band alignment (HSE06, as a correction to r2SCAN+rVV10) predicts that the (110) surface of zinc-blende aluminium arsenide [F-43m, no. 216] has a CBM energy above the H⁺/H₂ level at pH 7 (HSE06) of 0.32 eV, a VBM offset below the O₂/H₂O redox level at pH 7 (HSE06) of 0.53 eV and a HSE06 limiting driving force for water splitting at pH 7 on the most stable surface of 0.32 eV.

a hybrid's calculation of manganese's light (HSE06 ΔSCF on r2SCAN+U's structure, scaled to measurement) gives SrCaBe4N4 [P-3m1, no. 164] an emission energy E_em of Mn²⁺ of 1.632 eV.

r2SCAN+rVV10 gives the (331) surface of Zr5N2 [C2/c, no. 15] a γ_surf of 2.31 J/m2.

GGA-PBEsol predicts that the (102) surface of V5GeSi2 [I4/mcm, no. 140] has an electron work function of 4.34 eV.

r2SCAN+rVV10 gives BiSbS3 [Pnma] a computed energy gap of 1.33 eV.

the study of a defect (r2SCAN, against HSE06's band edges) gives an interstitial H atom in AgCuCdGeSe4 [I-4, no. 82] a ΔE_f of the defect at midgap under optimal growth conditions for its formation of 1.33 eV.

r2SCAN+rVV10 predicts that Hg2Cd [I4/mmm, no. 139] has a V/N of 22.8 Å^3/atom.

r²SCAN predicts that the (110) surface of Hf3Zr2Si4 [P41212, no. 92] has a γ_surf of 1.98 J/m2.

r²SCAN predicts that Sr3Pd3In [Cmcm, no. 63] has a V/N of 26.5 Å^3/atom.

r²SCAN predicts that a neutral Ga vacancy in GaGeO3 [P-31m] has a vacancy-induced change in total magnetic moment of 1 μB.

r²SCAN gives perovskite potassium trifluoronickelate [Pm-3m, no. 221] a V/N of 12.9 Å^3/atom.

HSE predicts that In2SiTe [I-42d, no. 122] has a V/N of 31.9 Å^3/atom.

r2SCAN+rVV10 predicts that CsCuHfTe3 [Cmcm] (elements: metals) (remark: another defect is cheaper) has a lowest antisite pair formation energy of 1.68 eV.

r2SCAN+rVV10 predicts that Ba2SrI6 [P-62m, no. 189] has a compression modulus of 28 GPa.

r2SCAN+D4 predicts that NbSeS [P-3m1, no. 164] (remark: the magnetic order is undecided) has a largest atomic magnetic moment of 0.45 μB, a saturation magnetic polarisation J_s of 0.15 T, a Fermi-level spin polarization magnitude of 66 % and an E(lowest non-FM order) − E(FM) of 1 meV per magnetic atom.

r2SCAN+rVV10 gives the (211) surface of NdFeRu [Imma] a γ_surf of 1.78 J/m2.

r2SCAN+rVV10 predicts that the (310) surface of Ge3Se4 [P212121] has a γ_surf of 0.24 J/m2.

r²SCAN predicts that Ho3PbN [Pm-3m, no. 221] (remark: 4f moments left out) has a magnetization M of 0.00 μB/atom.

r²SCAN predicts that the (211) surface of ZrCu2Zn [Fm-3m] has an electron work function of 4.04 eV.

r2SCAN, with faces that a learned potential relaxed and DFT didn't predicts that Ba2CoO4 [Pnma, no. 62] has a nanoparticle formation energy ΔE_f at a size of 5 nm, using slab models relaxed only with a machine-learned interatomic potential of -2.184 eV atom⁻¹.

r²SCAN gives the (102) surface of In3GaSb4 [I-42m] an adsorption energy of the undissociated H2O molecule with the r²SCAN meta-GGA of -0.67 eV.

r2SCAN+rVV10 predicts that Ba2Ca2Bi3 [Fdd2] has a formation enthalpy of -1.06 eV atom⁻¹.

r²SCAN gives hexagonal Mn3Sn a compression modulus of 76 GPa. Experimentally, it has a bulk modulus of 64.5 GPa (hexagonal kagome, antiferromagnetic, single crystal, 300 K, resonant ultrasound spectroscopy).

r²SCAN gives the (102) surface of chalcopyrite CGSe a γ_surf of 0.48 J/m2.

r²SCAN gives ordered HgSe0.5S0.5 [P-4m2, no. 115] a formation enthalpy of -0.23 eV atom⁻¹.

DD-RSH-CAM with spin-orbit coupling predicts that red copper oxide (Cu2O) [Pn-3m, no. 224] has a computed energy gap of 2.21 eV. When it is measured, the band gap is 2.1 eV (direct).

r2SCANh predicts that ordered Hg0.25Zn0.75O [Pmn21, no. 31] has a V/N of 13.0 Å^3/atom.

r2SCAN+rVV10 gives Na3Sn4S8 [C2/m, no. 12] a volumetric mass density of 3.98 g/cm3, a signed distance to the hull of all other phases (positive above) of 59 meV/atom, a crystal binding energy relative to isolated atoms of 3.57 eV atom⁻¹ and a total density of states (TDOS) at E_F of 0.17 per eV per atom.

r²SCAN predicts that the (011) surface of Hf2Ni6Pt [C2/m, no. 12] (no spin) has a γ_surf of 2.32 J/m2.

r²SCAN predicts that MnAl15Sn8O32 [P1] (remark: the magnetic order is undecided) has a magnetization M of 0.07 μB/atom.

evGW0 predicts that wurtzite-derived Mg2SbN3 [Cmc21, no. 36] has a computed energy gap of 3.31 eV.

r2SCANh predicts that Al6C3N2 [R-3m] has a computed energy gap of 0.49 eV.